crystal & symmetry & system & experiment & method & remark & result \\
\hline
tetragonal CuAu4 & I4/mmm, tetragonal & Pt_Au center (next to 8 Au and 4 Cu), 1 in 20 & - & r2SCAN+SOC & doubtful: it includes the strain energy of another functional's geometry & substitution energy -0.1 eV \\
monoclinic ordered Cd0.8Zn0.2Te & Cm, monoclinic & (010)-oriented surface, 6.8 Å film & - & rev-vdW-DF2 & - & ionization energy 5.3 eV \\
monoclinic LaBS3 & P2_1/m, monoclinic & (100)-oriented surface, 15.1 Å film & bulk LaBS3 (Pna21): band gap 3.18 eV & LAK & - & theoretical band gap 2.1 eV \\
LaIr4B4 & P42/n & neutral B vacancy, 36-atom cell, from the pure elements & - & PET-OMat-S (machine-learned potential) & - & defect formation energy 1.3 eV \\
monoclinic Sc6PTe3Se2 & C2/m, monoclinic & neutral Va_Te center (site 1 of 2), 36-atom cell, from the pure elements & - & hybrid DFT (HSE06) & doubtful: it includes the strain energy of another functional's geometry & defect formation energy 3.7 eV \\
layered MoLiO2 & R-3m, rhombohedral & (10-10)-oriented surface, 5.6 Å film & - & DFT (r2SCAN) & - & surface energy 1.8 J/m2 \\
tetragonal InZnLa6 & I4/mmm, tetragonal & (100)-oriented surface, 10.6 Å film & - & DFT (PBEsol) & - & density of states within about 0.2 eV of the Fermi level 1.188 states/eV per atom \\
rhombohedral Zr3O2 & R-3c, rhombohedral & (10-11)-oriented surface, 11.5 Å film & - & MS-PBEl & - & work function 2.7 eV \\
Ti2Nb2GaC3 & P63/mmc & - & - & PET-OMat-S (machine-learned potential) & - & elastic constant C44 127.0 GPa; Poisson's ratio (Hill average) 0.234 \\
tetragonal ZrHfSr2O6 & P4/m, tetragonal & - & - & hybrid DFT (HSE06) & - & theoretical band gap 4.8 eV \\
trigonal Al11Co & P-3m1, trigonal & Pt_Co center, 1 in 4 & - & MS-PBEl & doubtful & net spin moment of the cell 2.219 μB \\
rhombohedral Cu3Ba3Si2 & R-3m, rhombohedral & neutral Va_Si center, 32-atom cell, from the pure elements & - & DFT (r2SCAN) & - & defect formation energy 2.3 eV \\
layered perovskite Sr2RuO4 & I4/mmm & Re substituting for Ru, 1 in 5 & - & DFT (r2SCAN) & - & lattice constant a 3.882 Å; lattice constant c 12.75 Å; mean distance from the doped site to its 6 nearest neighbours 1.933 Å; change in volume per atom 1.272 % \\
tetragonal ordered Hf0.5Ti0.5N & I4_1/amd, tetragonal & neutral Va_Ti center, 32-atom cell & - & revTPSS & - & density of states within about 0.4 eV of the Fermi level 0.349 states/eV per atom \\
ZnMoN2 & P63/mmc & - & - & DFT (PBEsol) & - & volume 10 Å³/atom \\
tetragonal Ga4Ru3Fe & P4/mmm, tetragonal & - & - & DFT (r2SCAN) & - & lattice constant a 3.061 Å; lattice constant c 11.43 Å; density 9.889 g/cm³; mean distance to the nearest neighbour 2.566 Å; mean distance from Ru to its 8 nearest neighbours 2.602 Å \\
Au5BiS4 & P-1 & P substituting for S (2-fold site), 1 in 12 & - & DFT (PBEsol) & - & substitution energy 0.7 eV \\
monoclinic Ag5Au7 & C2/m, monoclinic & Pt_Ag center (next to 5 Ag and 7 Au), 1 in 15 & - & DFT (PBEsol) & - & density of states within about 0.4 eV of the Fermi level 0.261 states/eV per atom \\
HfTaSi & Ima2 & - & - & PET-OMat-S (machine-learned potential) & - & bulk modulus 171 GPa \\
monoclinic Zn2Cd2Mg3O7 & Cm, monoclinic & Ag_Zn center (site 1 of 2), 1 in 6 & - & DD-RSH-CAM & - & theoretical gap between filled and empty levels 2.843 eV; net spin moment of the cell 1 μB; largest spin moment on one atom 0.413 μB \\
rhombohedral Na3AsSe3 & R3c, rhombohedral & - & - & DFT (r2SCAN) & - & lattice constant a 11.88 Å; lattice constant c 8.599 Å \\
monoclinic Ga5Mg & C2/m, monoclinic & (110)-oriented surface, 14.7 Å film & - & DFT (PBEsol) & - & density of states within about 0.2 eV of the Fermi level 0.379 states/eV per atom \\
monoclinic IrLa2Ca2 & P2/m, monoclinic & - & - & hybrid DFT (HSE06) & - & density of states within about 0.4 eV of the Fermi level 0.718 states/eV per atom \\
BaCF & C2/m & B substituting for C, 1 in 8 & - & PBE0 & - & theoretical widest gap near the Fermi level 3.147 eV; theoretical gap between filled and empty levels 3.147 eV; net spin moment of the cell 1 μB; largest spin moment on one atom 0.183 μB \\